First-principles data

PtCo₃Se₄S₄ (space group C2/m)
functional: HSE06
theoretical band gap E_g: 0.00 eV

AlRhU (space group P-62m)
functional: HSE06
theoretical band gap E_g: 0.00 eV
observed: band gap 0 eV (a metal, no gap)

barium selenide (space group Pm-3m)
functional: DD-RSH-CAM
theoretical band gap E_g: 2.30 eV
observed: BaSe (Fm-3m): band gap 3.7 eV

B₇As₃Sb₄ (space group R3), (0001) biaxial strain, ε = -3.6%
functional: HSEsol
theoretical band gap E_g: 1.10 eV